When PdGeS (No. 198) is calculated with DFT-HSE06, the calculated smallest direct band-gap energy E<sub>g</sub>,dir is 1.09 eV.
When alpha-quartz BeF<sub>2</sub> (No. 152) is calculated with DFT-HSE06, the calculated smallest direct band-gap energy E<sub>g</sub>,dir is 11.05 eV.
We ran DFT-r2SCAN on Cs<sub>2</sub>Ba(O<sub>2</sub>)<sub>2</sub> (No. 122) and found that its calculated smallest direct band-gap energy E<sub>g</sub>,dir is 1.86 eV.
We ran DFT-HSE06 on NaAuO2 (C2/m) and found that its calculated smallest direct band-gap energy E<sub>g</sub>,dir is 3.39 eV.
When CdI2-type GeI<sub>2</sub> (No. 164) is calculated with DFT-HSE06, the calculated smallest direct band-gap energy E<sub>g</sub>,dir is 2.61 eV. In experiments on GeI2 (P-3m1), the band gap is 2.59 eV (optical measurement).
We ran DFT-r2SCAN on alpha-MoO<sub>3</sub> (No. 62) and found that its calculated smallest direct band-gap energy E<sub>g</sub>,dir is 3.26 eV. As measured, MoO3 (orthorhombic alpha-MoO3, Pnma) has a smallest direct gap of 3.2 eV (nanostructure, diffuse reflectance spectroscopy).
We ran DFT-HSE06 on Sr<sub>2</sub>InTaO<sub>6</sub> (No. 225) and found that its calculated smallest direct band-gap energy E<sub>g</sub>,dir is 5.98 eV, its theoretical density is 6.92 g/cc and its energy relative to competing phases is 39 meV atom⁻¹. As measured, Sr2InTaO6 (P21/c) has a band gap of 3.84 eV (powder, diffuse reflectance).
We ran DFT-r2SCAN on Na<sub>2</sub>ZnSn<sub>5</sub> (No. 5) and found that its calculated smallest direct band-gap energy E<sub>g</sub>,dir is 0.47 eV.
We ran r2SCAN+D4 on NH4P (P21/c) and found that its calculated smallest direct band-gap energy E<sub>g</sub>,dir is 3.82 eV.
When ordered Cs<sub>0.5</sub>Li<sub>0.5</sub>MnAs (No. 99) is calculated with DFT-HSE06, the calculated smallest direct band-gap energy E<sub>g</sub>,dir is 1.38 eV and the theoretical density is 4.15 g/cc.
When La<sub>3</sub>BN<sub>4</sub> (No. 167) is calculated with r2SCANh, the calculated smallest direct band-gap energy E<sub>g</sub>,dir is 2.10 eV and the theoretical density is 6.65 g/cc.
We ran r2SCAN+rVV10 on YH<sub>2</sub>Cl (No. 63) and found that its calculated smallest direct band-gap energy E<sub>g</sub>,dir is 2.70 eV.
When CsAgCl<sub>2</sub> (No. 63) is calculated with DFT-HSE06, the calculated smallest direct band-gap energy E<sub>g</sub>,dir is 4.13 eV, the theoretical density is 4.17 g/cc and the energy relative to competing phases is 6 meV atom⁻¹.
When LaAuO<sub>2</sub> (No. 166) is calculated with DFT-HSE06, the calculated smallest direct band-gap energy E<sub>g</sub>,dir is 3.83 eV.
When LuBr<sub>3</sub> (No. 194) is calculated with HSE06+D3, the calculated smallest direct band-gap energy E<sub>g</sub>,dir is 3.73 eV, the theoretical density is 4.88 g/cc and the energy relative to competing phases is 112 meV atom⁻¹. Experimentally, LuBr3 (R-3) has a density of 5.17 g/cm³ (given as specific gravity).
We ran DFT-r2SCAN on Cs2ThBr6 (Fm-3m, no. 225) and found that its calculated smallest direct band-gap energy E<sub>g</sub>,dir is 4.48 eV.